Simulation summary

When S1 Se3 Te1 Zn5 (R3m) is calculated with DFT-LDA, the volume is 23 Å3/atom.
When L12 FePt3 is calculated with SevenNet-0 (machine-learned potential) (remark: not the ground state), the volume is 15 Å3/atom. In the lab, it shows a volume of 14.42 Å³/atom (diffraction).